{"compound": "RhGe", "space_group": "Pnma", "system": "(001) surface, 13.0 Å film", "method": "GGA-PBE", "theoretical band gap E_g [eV]": 0.00, "experimental value": "bulk RhGe (Pnma): band gap 0 eV (a metal, no gap)"}
{"compound": "AgCu2Cl3", "space_group": "I-4m2, #119", "method": "GGA-PBEsol", "lattice parameter a [angstrom]": 3.774, "c [angstrom]": 17.30, "density [g/cc]": 4.599, "average nearest-neighbor distance [angstrom]": 2.336, "shortest nearest-neighbor distance [angstrom]": 2.292}
{"compound": "ordered AlP0.75As0.25", "space_group": "R3m, #160", "method": "PET-MAD-S 1.6 (machine-learned potential)", "lowest q = 0 optical phonon frequency ν_opt (minus sign if imaginary) [cm^-1]": 71.10}
{"compound": "SiPb", "space_group": "P63mc, #186", "system": "Ge substitutional on Pb, sublattice concentration 1/18", "method": "DFT-LDA", "substitution energy [eV]": -0.45}
{"compound": "PdNiSi", "space_group": "P3m1, #156", "method": "SevenNet-0 (machine-learned potential)", "shear modulus (VRH average) [GPa]": 18.76, "modulus of elasticity (Hill average) [GPa]": 53.79, "elastic constant C11 [GPa]": 216.2, "elastic constant C12 [GPa]": 192.4, "elastic constant C13 [GPa]": 125.0, "elastic constant C33 [GPa]": 112.1}
{"compound": "w-boron nitride(11-20) slab", "system": "5.1 Å thick film", "method": "HSE06@PBE", "theoretical minimum direct band gap [eV]": 5.427, "experimental value": "BN (hexagonal (layered), P63/mmc): smallest direct gap 6.42 eV (film, 300 K, photocurrent excitation spectroscopy)"}
{"compound": "Hf2SnGeO8", "space_group": "Immm", "method": "TPSS", "remark": "doubtful: it includes the strain energy of another functional's geometry", "alloy formation enthalpy from the Cmmm parent compounds HfGeO4 and HfSnO4 [meV/atom]": 4.828}
{"compound": "Hf3SSe5", "space_group": "R3, #146", "system": "freestanding sheet, number of layers: 2", "method": "HSE06@PBE", "theoretical minimum direct band gap [eV]": 2.210}
{"compound": "BaAu2O4", "space_group": "I41/a, #88", "system": "neutral Au vacancy, periodic cell with 28 atoms", "method": "DFT-LDA", "net spin magnetic moment per cell [Bohr magnetons]": 3, "largest single-site spin moment (m_max) [Bohr magnetons]": 0.378}
{"compound": "NbSiC2", "space_group": "P63mc", "system": "neutral Si-on-Nb antisite, 32-atom cell", "method": "r²SCAN", "mean outward displacement of first-shell atoms from the defect site [angstrom]": -0.169, "displacement d_max of the most displaced host atom [angstrom]": 0.201}
{"compound": "C7Si", "space_group": "P3m1, #156", "method": "PET-OMAD-S (machine-learned potential)", "average volume per atom [A^3/atom]": 6.7}
{"compound": "NbPt2(110) slab", "space_group": "Immm, #71", "system": "9.1 Å thick film", "method": "GGA-PBEsol", "average nearest-neighbor distance [angstrom]": 2.664, "slab thickness d between the centres of the outermost atoms [angstrom]": 6.980, "shortest nearest-neighbor distance [angstrom]": 2.651}
{"compound": "PtCoO2 delafossite(11-20) slab", "system": "8.6 Å thick film", "method": "r²SCAN+rVV10", "mean density of states in a window of roughly ±0.2 eV centred on E_F [states/eV per atom]": 0.398}
{"compound": "L10 NiPt", "space_group": "P4/mmm, #123", "method": "DFT-LDA", "magnetic moment per atom [μB/atom]": 0.46, "experimental value": "Ni0.5Pt0.5 (alloy, Fm-3m): saturation moment per atom 0.22 μB (average moment per atom)"}
{"compound": "MgCdZn2O4", "space_group": "Cm", "system": "(010) surface, 8.4 Å film", "method": "PBE+D3+U", "remark": "doubtful: it includes the strain energy of another functional's geometry", "γ_surf [J/m2]": 1.15}
{"compound": "ordered Ge0.25Si0.75", "space_group": "Cm, #8", "method": "r²SCAN", "average nearest-neighbor distance around Ge (CN = 4) [angstrom]": 2.398}
{"compound": "tetra-auricupride (AuCu)", "method": "PET-MAD-S 1.6 (machine-learned potential)", "average volume per atom [A^3/atom]": 14.6, "experimental value": "volume 14.39 Å³/atom (diffraction)"}
{"compound": "Mo6AlSi", "space_group": "Pm-3, #200", "system": "Ge substitutional on Si, sublattice concentration 1/4", "method": "GGA-PBEsol", "mean density of states in a window of roughly ±0.4 eV centred on E_F [states/eV per atom]": 0.484}
{"compound": "HfTeSe", "space_group": "P3m1, #156", "method": "LDA+SOC", "mean density of states in a window of roughly ±0.4 eV centred on E_F [states/eV per atom]": 0.254}
{"compound": "CaPd2Ge2", "space_group": "I4/mmm", "method": "PET-OMat-S (machine-learned potential)", "average volume per atom [A^3/atom]": 19.3}
{"compound": "ordered MoS1.25Te0.75", "space_group": "P3m1, #156", "system": "vanadium substitutional on Mo (site 4 of 4), sublattice concentration 1/16", "method": "PBE+D3(BJ)", "remark": "doubtful", "net spin magnetic moment per cell [Bohr magnetons]": 0.163, "largest single-site spin moment (m_max) [Bohr magnetons]": 0.051}
{"compound": "CaCuP", "space_group": "P63/mmc", "system": "Si substituting for P, 1 in 8", "method": "r²SCAN", "lattice parameter a [angstrom]": 4.009, "c [angstrom]": 8.014, "average bond length at the dopant site (3 nearest neighbors) [angstrom]": 2.322, "volume change per atom [%]": 1.173}
{"compound": "NiPtO4", "space_group": "P2/m, #10", "system": "freestanding sheet, thickness 1 layer", "method": "r²SCAN+rVV10", "theoretical minimum direct band gap [eV]": 0.728}
{"compound": "IrCo2Ni", "space_group": "Pmmm, #47", "method": "revPBE", "remark": "not the ground state", "mean density of states in a window of roughly ±0.2 eV centred on E_F [states/eV per atom]": 1.513, "average v_F [10⁵ m/s]": 2.422, "spin polarization near the Fermi level [%]": -28.72, "largest single-site spin moment (m_max) [Bohr magnetons]": 1.611}
{"compound": "beta-germanium(IV) nitride(0001) slab", "space_group": "P63/m, #176", "system": "4.6 Å thick film", "method": "HSE06@PBE", "EA [eV]": 5.36}
{"compound": "TaNbN", "space_group": "P31m, #157", "method": "GGA-PBEsol", "mean density of states in a window of roughly ±0.4 eV centred on E_F [states/eV per atom]": 0.396}
{"compound": "NbWS2Se2", "space_group": "Cm, #8", "system": "freestanding sheet, number of layers: 2", "method": "PBE+D3(BJ)", "cleavage energy [J/m2]": 0.66}
{"compound": "PtSSe", "space_group": "P21/m, #11", "system": "freestanding sheet, number of layers: 2", "method": "rev-vdW-DF2", "EA [eV]": 4.91}
{"compound": "Hf2ZrMoO8", "space_group": "Amm2, #38", "method": "GGA-PBEsol", "largest single-site spin moment (m_max) [Bohr magnetons]": 1.657}
{"compound": "PdNi", "space_group": "R-3m", "system": "(11-20) surface, 6.7 Å film", "method": "GGA-PBEsol", "mean density of states in a window of roughly ±0.2 eV centred on E_F [states/eV per atom]": 1.712, "spin polarization near the Fermi level [%]": -79.43, "largest single-site spin moment (m_max) [Bohr magnetons]": 0.916}
{"compound": "TaMoN2", "space_group": "P-6, #174", "system": "Nb substitutional on Mo (site 2 of 3), sublattice concentration 1/9", "method": "GGA-PBEsol", "lattice parameter a [angstrom]": 5.141, "c [angstrom]": 5.743, "average bond length at the dopant site (6 nearest neighbors) [angstrom]": 2.147, "volume change per atom [%]": 0.334}
{"compound": "K2NiAs2", "space_group": "Cmcm, #63", "method": "r²SCAN", "compression modulus [GPa]": 24}